DFT results

Crystal & Space group & System & Theory & Remark & Result & lab value \\
\hline
Mg2HgI4 & R-3m & - & rVV10 & - & mean atomic volume 35.4 Å³ per atom & - \\
tetragonal Ta$_5$V & P4/mmm & uniaxial strain ε = +1.5% along [110] & PBEsol & - & electronic DOS in a window of about ±0.2 eV centered on the Fermi energy 1.432 states/eV per atom; energy difference ΔE with respect to the unstrained lattice 2.114 meV atom⁻¹; σ (uniaxial, tension positive) 2.521 GPa & - \\
cubic Ba$_3$GeN & Pm-3m & using the Ba$_3$SnN cell parameters & LDA & - & electronic DOS in a window of about ±0.2 eV centered on the Fermi energy 1.438 states/eV per atom & - \\
monoclinic PdPt$_2$Sn$_4$ & Cm & - & MACE-MPA-0 (machine-learned potential) & - & polycrystalline transverse sound velocity 1.619 km/s; elastic-constant Debye temperature T$_D$ 195.9 K & - \\
tetragonal InMg$_2$Ta & P4/mmm & using the Mg$_2$HfIn cell parameters & r²SCAN & - & intrinsic resistivity at 300 K 15.2 μΩ·cm & - \\
Cs2Ni4Se3S & Amm2 & - & PBEsol & - & electronic DOS in a window of about ±0.2 eV centered on the Fermi energy 1.170 states/eV per atom; shear modulus (VRH average) 16.23 GPa; Young's modulus (Voigt–Reuss–Hill average) 42.78 GPa; Voigt-Reuss-Hill Poisson ratio ν$_{VRH}$ 0.318; longitudinal sound speed in the polycrystalline material 3.168 km/s; polycrystalline transverse sound velocity 1.636 km/s & - \\
orthorhombic B$_4$Ca$_2$NOZn$_4$ & Cmmm & - & PBEsol & - & electronic DOS in a window of about ±0.4 eV centered on the Fermi energy 0.231 states/eV per atom; shear modulus (VRH average) 76.27 GPa; Young's modulus (Voigt–Reuss–Hill average) 188.6 GPa; Voigt-Reuss-Hill Poisson ratio ν$_{VRH}$ 0.236; longitudinal sound speed in the polycrystalline material 6.776 km/s; polycrystalline transverse sound velocity 3.981 km/s & - \\
cubic Ba$_2$O$_6$PbZr & Fm-3m & - & HSE06 & - & calculated band gap 3.85 eV & - \\
PrPt5 & P6/mmm & - & r2SCAN-L & - & mean atomic volume 18.8 Å³ per atom & volume 18.10 Å³/atom (diffraction) \\
rhombohedral BiMn$_2$O$_6$Y & R3 & - & PBEsol+SOC & - & highest spin magnetic moment among all atomic sites 3.890 μ_B; largest magnitude of the atomic orbital moment μ$_L$ 0.019 μ_B & - \\
rock-salt lithium fluoride & - & - & PBEsol & - & longitudinal sound speed in the polycrystalline material 7.379 km/s; polycrystalline transverse sound velocity 4.473 km/s; elastic-constant Debye temperature T$_D$ 735.3 K & longitudinal speed of sound 7.2 km/s (298 K), transverse speed of sound 4.285 km/s (rock salt, 297 K, adiabatic, Hill average from single-crystal constants, resonance), Debye temperature 737 K (calorimetric, limit T to 0 K) \\
cubic Ag$_4$BiSn & F-43m & - & rev-vdW-DF2 & - & formation energy per atom 0.04 eV per atom & - \\
TaCuNi & P63/mmc & - & PBEsol & without LO-TO splitting & highest phonon wavenumber at q = 0 (without LO–TO splitting) 245 cm^-1 & - \\
PbTe & P63/mmc & +2.4% biaxial strain in the (11-20) plane & LDA & without LO-TO splitting & highest phonon wavenumber at q = 0 (without LO–TO splitting) 107 cm^-1 & unstrained PbTe (rocksalt, Fm-3m): highest zone-centre phonon 25.81 cm⁻¹ (single crystal, 100 K, inelastic neutron scattering) \\
monoclinic AlN$_4$Sc$_3$ & C2/m & - & PBEsol on HSE06 bands+SOC & - & electron mobility averaged over all directions at 300 K 566.9 cm²/(V s); 300 K electron mobility averaged within the strain plane 708.9 cm²/(V s); electron mobility perpendicular to the strained plane at 300 K 283.0 cm²/(V s); orientation-averaged mobility of holes at 300 K 272.5 cm²/(V s); mean in-plane hole mobility at 300 K (plane of strain) 254.5 cm²/(V s); hole mobility perpendicular to the strained plane at 300 K 308.4 cm²/(V s) & - \\
monoclinic Al$_3$As$_5$In$_3$Sb & Cm & - & r²SCAN & - & mean atomic volume 27.1 Å³ per atom & - \\
tetragonal EuC$_2$ (europium dicarbide) & I4/mmm & - & HSE12s & doubtful & calculated band gap 1.00 eV & - \\
cubic CoCuMo$_6$ & Pm-3 & - & MACE-MPA-0 (machine-learned potential) & - & lowest zone-center optical phonon frequency (negative if imaginary) 101.2 cm^-1 & - \\
hexagonal Al$_3$Hf$_2$Mn$_2$ & P6/mmm & - & PBEsol & not the ground state & net magnetization 0.61 Bohr magnetons per atom & - \\
tetragonal I$_4$MnRb$_2$ & I4/mmm & - & LMBJ & - & directional harmonic mean hole mass ⟨1/m$_h$*⟩⁻¹ 1.631 m₀; highest spin magnetic moment among all atomic sites 4.318 μ_B & - \\
orthorhombic AgV$_3$ & Cmmm & - & HSE06 & - & calculated band gap 0.00 eV & - \\
ZrNbSn & I4/mmm & +2% biaxial strain in the (110) plane & HSE06 & - & electronic DOS in a window of about ±0.2 eV centered on the Fermi energy 0.431 states/eV per atom; energy difference ΔE with respect to the unstrained lattice 16.97 meV atom⁻¹; mean in-plane normal stress in the tension-positive convention 6.165 GPa & - \\
rhombohedral Hg$_2$Mg$_3$SSe$_4$ & R3m & - & HSE06 & - & mean atomic volume 26.9 Å³ per atom & - \\
cubic Ba$_2$HfO$_6$Pt & Fm-3m & - & r²SCAN & - & shear modulus (VRH average) 102.1 GPa; Young's modulus (Voigt–Reuss–Hill average) 257.6 GPa; elastic constant C$_{11}$ 359.4 GPa; elastic constant C$_{12}$ 90.44 GPa; elastic constant C$_{44}$ 84.82 GPa & - \\
rhombohedral GaS$_3$Sb$_3$Se$_3$ & R3 & - & LDA & doubtful: the cell is unstable against strain in DFT & elastic constant C$_{11}$ 61.11 GPa; elastic constant C$_{12}$ 53.08 GPa; elastic constant C$_{13}$ 31.03 GPa; elastic constant C$_{33}$ 43.87 GPa; elastic constant C$_{44}$ 4.21 GPa & - \\
tetragonal Ge$_2$HfO$_8$Zr & I-4 & - & optB88-vdW & - & mean atomic volume 10.7 Å³ per atom & - \\
rhombohedral Al$_3$RuZr$_2$ & R-3m & - & r²SCAN & - & intrinsic resistivity at 300 K 46.5 μΩ·cm & - \\
Ba2AlNi3Ge4 & C222 & - & PBEsol & - & mean atomic volume 19.7 Å³ per atom & - \\
orthorhombic K$_2$PtS$_2$ & Cmc2$_1$ & - & r2SCAN-L & - & formation energy per atom -1.07 eV per atom & - \\
HfPd & P4/nmm & - & AM05 & - & calculated band gap 0.00 eV & - \\
hexagonal InO$_2$Ti$_4$Zn & P-6m2 & +2.4% equibiaxial strain in (10-10) & PET-OMAD-S (machine-learned potential) & - & lowest zone-center optical phonon frequency (negative if imaginary) 64.56 cm^-1 & - \\
chalcopyrite zinc tin diphosphide & - & uniaxial strain ε = -0.8% along [001] & r²SCAN & - & mean atomic volume 22.5 Å³ per atom & - \\